1. ordered Zr$_{0.5}$Ti$_{1.5}$CSe (P3m1, trigonal): r2SCAN atomic volume 14.2 Å³ per atom
2. hexabromodisilane (C2/m, monoclinic): r2SCAN+rVV10 atomic volume 33.0 Å³ per atom [experimental value: volume 33.76 Å³/atom (173 K, diffraction)]
3. Bi2SbTe3 (P-3m1): r2SCAN+rVV10 atomic volume 34.0 Å³ per atom
4. ordered Na$_2$AuSb$_{0.5}$As$_{0.5}$ (Amm2, orthorhombic): r2SCAN atomic volume 24.1 Å³ per atom
5. Ba2BeAs2 (Ibam): r2SCAN+rVV10 atomic volume 28.4 Å³ per atom
6. La$_{21}$Fe$_8$C$_{12}$Sb$_7$ (Fm$\bar{3}$m, cubic): r2SCAN atomic volume 23.5 Å³ per atom [experimental value: volume 23.02 Å³/atom (293 K, diffraction)]
7. Lu$_4$SiSe$_3$ (I4/mmm, tetragonal): r2SCAN atomic volume 22.4 Å³ per atom
8. Cs$_2$BaThS$_4$ (P2/m, monoclinic): r2SCAN+rVV10 atomic volume 33.8 Å³ per atom
9. Tm$_9$Fe$_{10}$Ge$_{10}$ (Immm, orthorhombic): r2SCAN atomic volume 17.4 Å³ per atom [experimental value: volume 17.19 Å³/atom (diffraction)]
10. Zr$_5$ZnAl$_3$ (P6$_3$/mcm, hexagonal): r2SCAN atomic volume 19.8 Å³ per atom
11. Mg$_8$IrIn$_2$ (Immm, orthorhombic): r2SCAN atomic volume 21.0 Å³ per atom
12. NiZnGa$_4$ (I4/mcm, tetragonal): r2SCAN atomic volume 15.2 Å³ per atom
13. RbIrTeO6 (P312): r2SCAN atomic volume 16.7 Å³ per atom
14. ErTl (Pm$\bar{3}$m, cubic): r2SCAN atomic volume 26.1 Å³ per atom [experimental value: volume 25.64 Å³/atom (diffraction)]
15. Ba$_2$GeTe$_2$F$_2$ (P$\bar{4}$m2, tetragonal): r2SCAN+rVV10 atomic volume 28.8 Å³ per atom
16. C$_{12}$H$_{11}$Cl$_2$N$_3$Zn (P$\bar{1}$, triclinic): r2SCAN+rVV10 atomic volume 10.7 Å³ per atom
17. SrIrGe$_2$ (Cmcm, orthorhombic): r2SCAN atomic volume 21.1 Å³ per atom
18. rubidium germanium bromide (Pna2$_1$, orthorhombic): r2SCAN+rVV10 atomic volume 33.9 Å³ per atom [experimental value: volume 34.80 Å³/atom (diffraction)]
19. SrV(PO$_4$)$_2$ (P$\bar{1}$, triclinic): r2SCAN+U atomic volume 13.4 Å³ per atom
20. Gd$_3$UO$_4$Br$_4$ (Amm2, orthorhombic): r2SCAN+rVV10 atomic volume 20.2 Å³ per atom
21. filled β-cristobalite-type CsTaN$_2$: r2SCAN atomic volume 21.9 Å³ per atom
22. La$_3$ZnIn$_2$ (P4/mmm, tetragonal): r2SCAN atomic volume 29.4 Å³ per atom
23. Ag$_7$Au$_3$Sn (P3m1, trigonal): r2SCAN atomic volume 18.8 Å³ per atom
24. La$_2$YZrO (P4/mmm, tetragonal): r2SCAN+rVV10 atomic volume 25.0 Å³ per atom